Tersoff (force field) run on 4H-Si finished: modulus of rigidity (Hill average) = 51.87 GPa, aggregate Young's modulus Y (VRH) = 132.2 GPa, elastic stiffness c11 = 172.1 GPa, elastic stiffness c12 = 69.52 GPa, elastic stiffness c13 = 51.81 GPa, elastic stiffness c33 = 189.8 GPa; vs measured: Si (Fd-3m): shear modulus 65.97 GPa (298 K), Young's modulus 162 GPa
PET-MAD-S 1.6 (machine-learned potential) run on CdHgZnS3 [P3m1, #156] finished: modulus of rigidity (Hill average) = 18.19 GPa, aggregate Young's modulus Y (VRH) = 49.60 GPa, elastic stiffness c11 = 85.43 GPa, elastic stiffness c12 = 46.78 GPa, elastic stiffness c13 = 43.63 GPa, elastic stiffness c33 = 109.1 GPa
PET-OMAD-S+D3(BJ) (machine-learned potential) run on Bi6Te5Se [P3m1, #156] finished: modulus of rigidity (Hill average) = 18.27 GPa, aggregate Young's modulus Y (VRH) = 48.20 GPa, elastic stiffness c11 = 66.96 GPa, elastic stiffness c12 = 24.53 GPa, elastic stiffness c13 = 39.84 GPa, elastic stiffness c33 = 57.82 GPa
PET-OMat-S (machine-learned potential) run on MgNi2Ga [Fm-3m] finished: modulus of rigidity (Hill average) = 35.59 GPa, aggregate Young's modulus Y (VRH) = 97.39 GPa, elastic stiffness c11 = 134.5 GPa, elastic stiffness c12 = 117.3 GPa, elastic stiffness c44 = 82.00 GPa, ν (Hill average) = 0.368
WC run on HgMg2SeTe2 [I-4m2, #119], on the lattice of HgCd2SeTe2 finished: modulus of rigidity (Hill average) = 11.98 GPa, aggregate Young's modulus Y (VRH) = 32.79 GPa, elastic stiffness c11 = 64.59 GPa, elastic stiffness c12 = 25.19 GPa, elastic stiffness c13 = 36.21 GPa
SevenNet-0+D3(BJ) (machine-learned potential) run on TiSnS4 [P3m1, #156] finished: modulus of rigidity (Hill average) = 17.08 GPa, aggregate Young's modulus Y (VRH) = 44.56 GPa, elastic stiffness c11 = 117.8 GPa, elastic stiffness c12 = 42.72 GPa, elastic stiffness c13 = 13.20 GPa, elastic stiffness c33 = 36.34 GPa
PET-OMat-S+D3(BJ) (machine-learned potential) run on ordered Ga0.8Al0.2As [Cm, #8] finished: modulus of rigidity (Hill average) = 39.59 GPa, aggregate Young's modulus Y (VRH) = 99.42 GPa
LDA run on SnS [Fm-3m, #225], on the lattice of PbS finished: modulus of rigidity (Hill average) = 32.17 GPa, aggregate Young's modulus Y (VRH) = 78.93 GPa, elastic stiffness c11 = 119.8 GPa, elastic stiffness c12 = 12.24 GPa, elastic stiffness c44 = 22.50 GPa, ν (Hill average) = 0.227; vs measured: SnS (Pnma): shear modulus 23.1 GPa (at room temperature, from the speeds of sound, on a sintered polycrystal); unstrained SnS (Pnma): Young's modulus 39.6 GPa (ultrasonic pulse echo), Poisson's ratio 0.37 (ultrasonic pulse echo)
MEAM (force field) run on CoFeNi6 [Fm-3m, #225] finished: modulus of rigidity (Hill average) = 86.60 GPa, aggregate Young's modulus Y (VRH) = 225.3 GPa, elastic stiffness c11 = 260.4 GPa, elastic stiffness c12 = 152.8 GPa, elastic stiffness c44 = 119.2 GPa
PET-OMat-S (machine-learned potential) run on Ru2MnPt3Ni2 [Cmmm, #65] finished: modulus of rigidity (Hill average) = 95.17 GPa, aggregate Young's modulus Y (VRH) = 238.8 GPa, ν (Hill average) = 0.255, polycrystalline longitudinal sound velocity = 4.448 km s⁻¹, polycrystalline shear wave velocity = 2.552 km s⁻¹, Debye temperature from elastic constants = 353.3 K
MACE-MPA-0 (machine-learned potential) run on Li3BIn [Pm-3m, #221] finished: modulus of rigidity (Hill average) = 16.34 GPa, aggregate Young's modulus Y (VRH) = 41.19 GPa, elastic stiffness c11 = 82.76 GPa, elastic stiffness c12 = 1.61 GPa, elastic stiffness c44 = 7.93 GPa, ν (Hill average) = 0.260
MACE-MPA-0 (machine-learned potential) run on Cu2GaInO4 [P-3m1, #164] finished: modulus of rigidity (Hill average) = 43.82 GPa, aggregate Young's modulus Y (VRH) = 118.1 GPa, elastic stiffness c11 = 176.9 GPa, elastic stiffness c12 = 83.62 GPa, elastic stiffness c13 = 87.25 GPa, elastic stiffness c33 = 336.9 GPa
MACE-MPA-0 (machine-learned potential) run on ordered Mg0.5Hg0.5O [P3m1, #156] finished: modulus of rigidity (Hill average) = 19.64 GPa, aggregate Young's modulus Y (VRH) = 54.66 GPa, elastic stiffness c11 = 109.4 GPa, elastic stiffness c12 = 61.95 GPa, elastic stiffness c13 = 60.43 GPa, elastic stiffness c33 = 192.9 GPa
PET-OMat-S (machine-learned potential) run on Ga5AlAs6 [C222] finished: modulus of rigidity (Hill average) = 38.80 GPa, aggregate Young's modulus Y (VRH) = 95.90 GPa
PBE run on wurtzite HgTe [P63mc], on the lattice of CdTe (remark: doubtful) finished: modulus of rigidity (Hill average) = 15.30 GPa, aggregate Young's modulus Y (VRH) = 40.94 GPa, elastic stiffness c33 = 69.22 GPa, elastic stiffness c44 = 12.97 GPa, polycrystalline shear wave velocity = 1.419 km s⁻¹, Debye temperature from elastic constants = 143.8 K; vs measured: unstrained HgTe (F-43m): shear modulus 14.7 GPa, Young's modulus 39.4 GPa (290 K, Hill average from single-crystal stiffnesses); unstrained HgTe (cubic, F-43m): Debye temperature 143 K
SevenNet-l3i5 (machine-learned potential) run on Ba2SnRuO6 [Fm-3m, #225] finished: modulus of rigidity (Hill average) = 69.79 GPa, aggregate Young's modulus Y (VRH) = 181.1 GPa, elastic stiffness c11 = 242.2 GPa, elastic stiffness c12 = 102.8 GPa, elastic stiffness c44 = 69.83 GPa, ν (Hill average) = 0.298
PET-OMat-S (machine-learned potential) run on rocksalt YBi [Fm-3m, #225] finished: modulus of rigidity (Hill average) = 26.23 GPa, aggregate Young's modulus Y (VRH) = 67.20 GPa, elastic stiffness c11 = 119.5 GPa, elastic stiffness c12 = 16.89 GPa, elastic stiffness c44 = 16.15 GPa, ν (Hill average) = 0.281
SevenNet-0+D3(BJ) (machine-learned potential) run on Lu2GaAlO6 [R3] finished: modulus of rigidity (Hill average) = 80.78 GPa, aggregate Young's modulus Y (VRH) = 212.0 GPa, elastic stiffness c11 = 321.7 GPa, elastic stiffness c12 = 152.5 GPa, elastic stiffness c13 = 127.5 GPa, elastic stiffness c33 = 252.2 GPa
PET-OMat-S (machine-learned potential) run on GeHf5N8 [I-4, #82] finished: modulus of rigidity (Hill average) = 31.18 GPa, aggregate Young's modulus Y (VRH) = 85.22 GPa, elastic stiffness c11 = 136.5 GPa, elastic stiffness c12 = 129.6 GPa, elastic stiffness c13 = 63.88 GPa, elastic stiffness c33 = 174.0 GPa
PBE run on ordered In0.5Ga0.5Sb [P3m1, #156] (remark: doubtful) finished: modulus of rigidity (Hill average) = 22.40 GPa, aggregate Young's modulus Y (VRH) = 56.47 GPa, elastic stiffness c11 = 70.64 GPa, elastic stiffness c12 = 25.99 GPa, elastic stiffness c13 = 18.57 GPa, elastic stiffness c33 = 86.48 GPa
SevenNet-0 (machine-learned potential) run on YZnGaO4 [R3m] finished: modulus of rigidity (Hill average) = 51.26 GPa, aggregate Young's modulus Y (VRH) = 137.8 GPa, elastic stiffness c11 = 210.0 GPa, elastic stiffness c12 = 112.7 GPa, elastic stiffness c13 = 120.9 GPa, elastic stiffness c33 = 201.2 GPa
PET-OMat-S (machine-learned potential) run on Na2TaO3 [C2/m, #12] finished: modulus of rigidity (Hill average) = 55.76 GPa, aggregate Young's modulus Y (VRH) = 138.3 GPa, ν (Hill average) = 0.240, polycrystalline longitudinal sound velocity = 5.083 km s⁻¹, polycrystalline shear wave velocity = 2.972 km s⁻¹, Debye temperature from elastic constants = 427.9 K
PET-MAD-S 1.6 (machine-learned potential) run on FeSi-type RuSi finished: modulus of rigidity (Hill average) = 70.00 GPa, aggregate Young's modulus Y (VRH) = 183.8 GPa, elastic stiffness c11 = 221.8 GPa, elastic stiffness c12 = 134.4 GPa, elastic stiffness c44 = 95.95 GPa, ν (Hill average) = 0.313
MACE-MPA-0 (machine-learned potential) run on NbWMoSi6 [Imm2, #44] finished: modulus of rigidity (Hill average) = 162.6 GPa, aggregate Young's modulus Y (VRH) = 396.9 GPa, ν (Hill average) = 0.221, polycrystalline longitudinal sound velocity = 7.938 km s⁻¹, polycrystalline shear wave velocity = 4.753 km s⁻¹, Debye temperature from elastic constants = 651.6 K